DFT results

Compound	Symmetry	Case	Functional	Remark	Result	experiment
HfTi2Pt4Sb4	I-42m, #121	-	r²SCAN	without LO-TO splitting	maximum zone-center phonon frequency (no LO-TO splitting) 264 1/cm	-
Pb3HgSe2Te2	R3m, #160	-	PET-MAD-S 1.6 (machine-learned potential)	doubtful: the cell is unstable against strain in DFT	elastic stiffness constant C11 40.61 GPa; elastic stiffness constant C12 55.23 GPa; elastic stiffness constant C13 33.76 GPa; elastic stiffness constant C33 61.97 GPa; elastic stiffness constant C44 -11.65 GPa	-
K2N2Cl	C2/m, #12	-	HSE12s	-	near-Fermi-level density of states (DOS, window half-width ≈ 0.4 eV) 0.353 states/eV per atom	-
LaAlGe	I41md	-	PET-OMAD-S (machine-learned potential)	-	elastic stiffness constant C44 45.89 GPa; polycrystalline Poisson's ratio ν (Hill average) 0.265; polycrystalline longitudinal sound velocity 4.713 km/s; transverse acoustic velocity vT in polycrystalline form 2.667 km/s; θD from elastic constants 310.9 K	Debye temperature = 436 K (LaPtSi-type tetragonal, calorimetric, heat capacity)
RuGe2	C2/m	+1% uniaxial strain along [100], other dimensions held	HSE	-	strain energy 1.771 meV/atom; uniaxial tensile stress (negative in compression) 3.652 GPa	-
Mo2Ru3Ir2Rh	Amm2, #38	-	HSE	-	near-Fermi-level density of states (DOS, window half-width ≈ 0.2 eV) 0.323 states/eV per atom	-
MgPd2Cd3	P6/mmm, #191	-	GGA-PBEsol	-	lowest zone-centre optic mode frequency (negative when imaginary) -47.45 1/cm	-
Ca2AlTaO6	Fm-3m	-	GGA-PBEsol	-	enthalpy of formation -3.12 eV per atom	-
NaCaLaBr6	P3	-0.75% biaxial strain in the (11-20) plane	r²SCAN	-	c-axis lattice parameter 4.539 Å; ρ 4.473 g cm⁻³; average nearest-neighbor distance 3.049 Å; smallest first-neighbour distance of calcium 3.095 Å; maximum first-shell Ca–neighbour separation r_max 3.225 Å; out-of-plane strain normal to (11-20) 0.826 %	-
CuAu-ordered copper aluminium diselenide	-	+1.6% uniaxial deformation along [110]	LDA	without LO-TO splitting	maximum zone-center phonon frequency (no LO-TO splitting) 378 1/cm	-
Pb2Sn2S3Se	R-3m, #166	-	MACE-MPA-0 (machine-learned potential)	-	V/N 26.8 Å3/atom	-
Ba2SrCaSe4	Cmmm, #65	-	GGA-PBEsol	-	V/N 31.8 Å3/atom	-
In3AlAs4	P-4m2	-	GGA-PBEsol	-	V/N 26.7 Å3/atom	-
Zn4SSe2Te	Cm, #8	-	HSE	-	length of lattice vector a 13.45 Å; b-axis lattice constant 4.066 Å; c-axis lattice parameter 7.033 Å; ρ 5.080 g cm⁻³; average nearest-neighbor distance 2.436 Å; conventional-cell β 100.2 degrees	-
Y2ZnIn	P4/mmm, #123	-2.4% uniaxial deformation along [001]	r²SCAN	-	near-Fermi-level density of states (DOS, window half-width ≈ 0.2 eV) 0.631 states/eV per atom; average Fermi velocity 3.659 10⁵ m/s; strain energy 2.430 meV/atom; uniaxial tensile stress (negative in compression) -1.514 GPa	-
CsRbLi2S2	P4mm	-	SG4	-	bulk modulus B0 22 GPa	-
TiNiGe	P-6m2, #187	-	r²SCAN	-	lowest zone-centre optic mode frequency (negative when imaginary) 117.6 1/cm	-
AgAu5Zn4	C2/m	-	r²SCAN	-	near-Fermi-level density of states (DOS, window half-width ≈ 0.4 eV) 0.245 states/eV per atom; max. Γ phonon freq. (computed cell) 177.4 1/cm	-
ScYN2	Pmmn, #59	-	GGA-PBEsol	-	enthalpy of formation -1.94 eV per atom	-
ZrV3P2	I4mm, #107	-	r²SCAN	-	ρ 5.967 g cm⁻³; average nearest-neighbor distance 2.508 Å; length of lattice vector a 3.569 Å; c-axis lattice parameter 13.37 Å; average nearest-neighbor distance at the 5-coordinate Zr site 2.595 Å	-
NbRh2Al	P4/mmm	on the lattice of MoRh2Al	GGA-PBEsol	-	ρλ perpendicular to the c-axis 7.901 10⁻¹⁶ Ω m²; c-axis resistivity–mean free path product 8.173 10⁻¹⁶ Ω m²	-
Cs2Y2CaMgSe6	Amm2, #38	-	GGA-PBEsol	-	electron effective mass m* 0.81 m_0	-
IrPtNi2Ge2	P4mm, #99	-	PET-OMat-S (machine-learned potential)	without LO-TO splitting	maximum zone-center phonon frequency (no LO-TO splitting) 282 1/cm	-
zinc gallium oxide spinel	-	uniaxial ε_[110] = +3%, ε⊥ = 0	HSE	-	lowest zone-centre optic mode frequency (negative when imaginary) 129.2 1/cm	-